First-principles data

Crystal	Symmetry	Case	Theory	Remark	Result	measured
IrCs2F6	Fm-3m	under biaxial strain of +3% in the (111) plane	GGA-PBEsol	-	volume 20.7 Å³ per atom	unstrained IrCs2F6 (P-3m1): volume = 18.78 Å³/atom (296 K, diffraction)
HI	Fm-3m	at 1.5 GPa	SCAN	-	reflectance at 589 nm 67.68 %; refractive index at 589 nm 4.440; extinction coefficient at 589 nm 5.035; refractive index at 193 nm 2.076; extinction coefficient at 193 nm 0.072	-
Mg4IrPtAl2	P-6m2	at 6 GPa	GGA-PBEsol	-	density of states within about 0.2 eV of the Fermi level 0.440 states/eV per atom	-
Co2ZrMg	Fm-3m	-	LAK	-	volume 15.0 Å³ per atom	-
MgGeIn2O5	P3m1	-	HSE	-	calculated band gap 2.00 eV	-
CuScBaSe3	Cmcm	uniaxial [100] strain of +3%, laterally clamped	r²SCAN	-	mean distance to the nearest neighbour 2.629 Å; shortest distance from Sc to its first shell of neighbours 2.721 Å; longest distance from Sc to its first shell of neighbours 2.804 Å	-
ZnRu3Nb8	P4/mmm	-	optB86b-vdW	doubtful: it includes the strain energy of another functional's geometry	formation energy -0.09 eV per atom	-
AuAg4	I4/mmm	-	HSE	-	formation energy -0.03 eV per atom	-
SnPt4Zr4GeSi2	Pm	-	HSE	-	calculated band gap 1.53 eV	-
MgO10	P4/mmm	-	rev-vdW-DF2	-	density 2.600 g/cm³; mean distance to the nearest neighbour 1.349 Å; lattice constant a 4.945 Å; lattice constant c 4.812 Å; mean distance from the Mg site to its 8 nearest neighbours 2.212 Å	-
CuBSSe	Cc	under biaxial strain of +1.6% in the (100) plane	PET-OMAD-S (machine-learned potential)	-	energy relative to the unstrained cell 5.253 meV/atom; mean in-plane stress, positive in tension 3.443 GPa	-
Gd2CN2O2	P-3m1	-0.8% biaxial strain in the (0001) plane	HSE	-	net magnetic moment 2.00 μB per atom	-
AlFeOsTi	F-43m	+3.6% biaxial strain parallel to (001), zero out-of-plane strain	LDA	-	orbital moment of the most magnetic element 0.077 μB; energy relative to the unstrained cell 49.66 meV/atom; mean in-plane stress, positive in tension 16.10 GPa	-
Mg4CdSeTe4	Imm2	-	SevenNet-l3i5 (machine-learned potential)	-	formation energy -0.84 eV per atom	-
SnSc3	Pm-3m	-	OFR2	-	volume 22.5 Å³ per atom	-
Ni2Ge	P4/nmm	-	MS1	-	density of states within about 0.2 eV of the Fermi level 0.277 states/eV per atom	-
Zr2VS3Se3	R3	-	r²SCAN+D3(BJ)	-	formation energy -1.41 eV per atom	-
AsO2	I41/amd	-	LDA	-	volume 12.1 Å³ per atom	AsO2 (Pnma): volume = 13.63 Å³/atom (diffraction)
C6H18AlCl3N2	Pnma	under uniaxial strain of +1% in the [100] direction	optB88-vdW	-	calculated smallest direct gap 6.386 eV	-
MoSe2	C2/m	under biaxial strain of +1.5% in the (100) plane	rVV10	-	energy relative to the unstrained cell 4.617 meV/atom; mean in-plane stress, positive in tension 2.324 GPa	-
C16H22Br6F2N2Pb	P-1	-	r²SCAN+rVV10	-	mean electron effective mass 2.45 electron masses	-
Hg2CsP	I41/amd	-	MACE-MPA-0 (machine-learned potential)	doubtful: it relaxed to a cell whose proportions differ from the given one's by over 8%; without LO-TO splitting	highest zone-center phonon frequency 207 cm⁻¹	-
VTeS	P2/m	opposite spins on successive (001) layers	HISS	doubtful: the cells may be in different spin or electronic states, so their differences needn't come from the stated change	density of states within about 0.4 eV of the Fermi level 0.180 states/eV per atom; largest spin moment on one atom 1.799 μB	-
Ni2Co4Nb5Mo	Imm2	-	GGA-PBEsol	-	formation energy -0.08 eV per atom	-
MoRu2RhAl2	P4mm	-	PET-OMat-S (machine-learned potential)	-	volume 14.0 Å³ per atom	-
CsIO3	R3m	-2.4% biaxial strain parallel to (0001), zero out-of-plane strain	r²SCAN	-	energy relative to the unstrained cell 5.980 meV/atom; mean in-plane stress, positive in tension -1.787 GPa	-
Co3Mo2Si4	Imm2	under biaxial strain of +1.2% in the (001) plane	r²SCAN	-	longest distance from Mo to its first shell of neighbours 2.394 Å; strain normal to the (001) plane -0.981 %	-
DyKTe2	R-3m	-	MACE-MPA-0 (machine-learned potential)	-	formation energy -1.43 eV per atom	-
HgPbSe2	P3m1	-	revTPSS	-	formation energy -0.32 eV per atom	-
Zn4MgSSe4	I-4m2	fixed CdZn4SSe4 cell	GGA-PBEsol	-	mean distance to the nearest neighbour 2.438 Å; mean distance from the Mg site to its 4 nearest neighbours 2.558 Å	-
PdCaSi	P21/c	-	AM05	-	density of states within about 0.4 eV of the Fermi level 0.397 states/eV per atom	-
stannite ZnCu2GeSe4	I-42m	-	MS2	doubtful: it includes the strain energy of another functional's geometry	formation energy -0.30 eV per atom	-